DFT results

[PBE] Ti2Nb4Fe7 (R-3m): lattice constant a = 4.827 Å, lattice constant c = 26.79 Å
[PBE] Ta4NiAl11 (C222), +2% biaxial strain in the (001) plane, other dimensions held: theoretical band gap = 0.0 eV
[PET-OMat-S (machine-learned potential)] MnFe2Ni9 (P-3m1), -1.5% uniaxial strain along [11-20]: volume = 11 Å³ per atom
[PBE] tetragonal lead(II) titanate (P4mm), -1% biaxial strain in the (110) plane: theoretical smallest direct gap = 2.880 eV
[B3LYP] ordered GaAs0.75P0.25 (P-43m): theoretical band gap = 1.6 eV [experimental value: GaAs0.75P0.25 (alloy, F-43m): band gap = 1.72 eV (film, photoluminescence)]
[r²SCAN] Ti3NbO8 (Immm), on the lattice of Ti3VO8 (remark: doubtful): density of states within about 0.4 eV of the Fermi level = 0.340 states/eV per atom
[PBE+D3(BJ)] ZnSnO2 (P4mm): density = 5.333 g/cm³, mean distance to the nearest neighbour = 2.071 Å, lattice constant a = 3.880 Å, lattice constant c = 4.469 Å, mean distance from the Zn site to its 4 nearest neighbours = 2.017 Å
[vdW-DF-cx] PdPt3Ge2Si2 (Pm): theoretical band gap = 0.0 eV
[rSCAN] WMoN2 (P-3m1), +0.5% biaxial strain in the (0001) plane: theoretical band gap = 0.0 eV
[B3LYP] TiSiO4 (titanium orthosilicate) (F-43m): theoretical band gap = 5.9 eV
[PET-OMAD-S (machine-learned potential)] TiSnS4 (I-4), -1.5% uniaxial strain along [001]: energy relative to the unstrained cell = 0.240 meV/atom, uniaxial stress, positive in tension = -0.187 GPa
[PBEsol] WMoS2Se2, sheet: lowest optical phonon at the zone centre (negative if imaginary) = 116.5 cm⁻¹